First-principles data

revPBE+D3(BJ) run on fluorite-type AuGa2 finished: V/N = 19 Å^3/atom [expt.: volume 18.57 Å³/atom (diffraction)]
DFT (PBE) run on Au-In compound AuIn2 (Fm-3m) finished: V/N = 25 Å^3/atom [expt.: volume 22.91 Å³/atom (diffraction)]
DFT (PBE) run on aluminum phosphide (AlP) (P6_3mc), at p = 10 GPa finished: V/N = 19 Å^3/atom
vdW-DF-cx run on MgCdSnGeO6 (R3), +3% biaxial strain in the (0001) plane finished: V/N = 12 Å^3/atom
DFT (PBE) run on PSb (R3m) finished: V/N = 24 Å^3/atom
rev-vdW-DF2 run on CrAlO2Cl2 (Pmm2), uniaxial [010] strain of +1.5% finished: V/N = 16 Å^3/atom
DFT (PBE) run on TiSiC2 (P63mc) finished: V/N = 12 Å^3/atom
rev-vdW-DF2 run on TiNbN2 (R-3m) finished: V/N = 10 Å^3/atom